Calculated properties

| compound | space group | case | expt. | method | remark | result |
|---|---|---|---|---|---|---|
| NaCu6O8 | Fm-3m | - | - | DFT (r2SCAN) | - | volume per atom 12.3 Å³/atom |
| CsCl-type TiTc | - | elements: metals | - | DFT (r2SCAN) | - | formation energy E_f of the most favorable swap defect between two different elements 0.82 eV |
| hexagonal WB2S4 | P-6 | - | - | the study of doping limits (r²SCAN+rVV10, against HSE06's band edges) | - | p-type pinning energy relative to the VBM -1.17 eV |
| Ca6Bi2S9 | C2/c | - | - | G₀W₀@r²SCAN (with r²SCAN's spin-orbit coupling added) | - | theoretical spin-orbit-corrected G0W0 minimum direct gap 1.70 eV; theoretical difference between the direct and fundamental band gaps (G0W0+SOC) 0.03 eV |
| Fe3Co2As4 | P42/m | - | - | DFT (r2SCAN) | - | shear modulus G 38 GPa; Young modulus 101 GPa |
| orthorhombic LaYAl2O6 (lanthanum yttrium aluminum oxide) | Pmn2_1 | - | - | DFT (r2SCAN) | - | equilibrium morphology flatness 1.06 |
| tetragonal Cs2Cd6Te7 (cesium cadmium telluride) | P4_2nm | - | - | r²SCAN+rVV10 | - | theoretical smallest direct gap 1.34 eV |
| rhombohedral antimony tritelluride | - | - | - | optB88-vdW | - | theoretical smallest direct gap 0.11 eV |
| monoclinic Fe-Sn compound Fe3Sn4 | C2/m | - | - | DFT (r2SCAN) | - | ΔE_f 0.12 eV/atom |
| monoclinic Tb2Sc2SnSiO | C2/m | - | - | DFT (r2SCAN) | - | shear modulus G 57 GPa; Young modulus 141 GPa |
| tetragonal Sc-Rh-Au compound Sc3Rh2Au2 | I4/mmm | (107)-oriented surface | - | DFT (r2SCAN) | - | surface energy γ 1.45 J m-2 |
| GdBiO3 | Ama2 | - | - | DFT (r2SCAN) | the magnetic order is undecided | maximum local moment m_max 6.87 μB; volume magnetization μ_0M 0.00 T; ferromagnetic stabilization energy relative to the lowest competing magnetic order -2 meV per magnetic atom |
| trigonal CdSb2O6 | P-31m | - | - | the study of doping limits (r²SCAN+rVV10, against HSE06's band edges) | - | p-type pinning energy relative to the VBM 1.68 eV; n-type Fermi-level limit below E_C -1.09 eV |
| tetragonal Mo4ZnSnB4 (molybdenum zinc tin boride) | I-42m | - | - | DFT (r2SCAN) | - | volume per atom 12.5 Å³/atom |
| tetragonal Ni-Pd-Pt compound NiPd2Pt2 | I4/mmm | (103)-oriented surface | - | DFT (r2SCAN) | - | surface energy γ 1.87 J m-2 |
| cubic Tc-Fe-Al compound TcFeAl2 | Fm-3m | (110)-oriented surface | - | DFT (r2SCAN) | - | work function φ 4.69 eV |
| Pb4SiS5 | P1 | - | - | DFT (r2SCAN) | - | ΔE_f -0.54 eV/atom |
| NaAlGeSe4 | I-4 | - | - | r²SCAN+rVV10 | - | ΔE_f -0.81 eV/atom |
| Li2CdGeO4 | I-42m | - | Li2CdGeO4 (Pmn21): volume = 11.65 Å³/atom (diffraction) | DFT (r2SCAN) | - | volume per atom 11.4 Å³/atom |
| orthorhombic samarium dioxycarbonate | Cmcm | - | - | hybrid DFT (HSE06) | 4f levels left out | theoretical smallest direct gap 5.80 eV |
| LaCo3 | Pnma | - | - | DFT (r2SCAN) | - | theoretical VBM–CBM gap 0.00 eV |
| AcSc7In8F48 | R-3 | - | - | r²SCAN0 | - | ρ 3.81 g/cm^3; decomposition energy ΔE_d (compound minus competing phases) 25 meV atom⁻¹ |
| Cs2AgCuTeS | P2/m | - | - | HSE06+D3 | - | net magnetic moment μ 0.00 μB per atom |
| tetragonal MnInN2 (manganese indium nitride) | I-42d | - | - | hybrid DFT (HSE06) | - | theoretical VBM–CBM gap 0.00 eV |
| cubic Cs2NaGaF6 (cesium sodium gallium fluoride) | Fm-3m | (111)-oriented surface | - | DFT (r2SCAN) | - | ionisation energy 6.51 eV |
| Pr3Nd2Pt2Bi | Pna21 | - | - | DFT (r2SCAN) | - | volume per atom 29.6 Å³/atom |
| Na4Al3HSi3O12 | P-43n | - | - | derived from HSE06, and from the study of self-trapping (r²SCAN, with the carrier's self-interaction removed), with any spin-orbit correction | - | theoretical band gap (including any spin-orbit correction) minus the self-trapped hole level depth 3.20 eV |
| orthorhombic Ba3SiO | Pnma | - | - | hybrid DFT (HSE06) | - | ΔE_f -1.27 eV/atom |
| trigonal WPN | P3m1 | (11-20)-oriented surface | - | DFT (r2SCAN) | - | surface energy γ 2.72 J m-2 |
| cubic Y4InTe3 (yttrium indium telluride) | Pm-3m | - | - | DFT (r2SCAN) | - | shear modulus G 32 GPa; Young modulus 82 GPa |
| orthorhombic Y2CuO4 (yttrium copper oxide) | Cmce | (311)-oriented surface | - | r²SCAN+U+rVV10 | may be polar | surface energy γ 1.58 J m-2 |
| orthorhombic Nb-Fe-Al compound Nb2FeAl3 | Cmcm | - | - | DFT (r2SCAN) | - | maximum local moment m_max 2.43 μB; volume magnetization μ_0M 0.34 T; magnitude of the spin polarization at the Fermi level 18 %; ferromagnetic stabilization energy relative to the lowest competing magnetic order 29 meV per magnetic atom |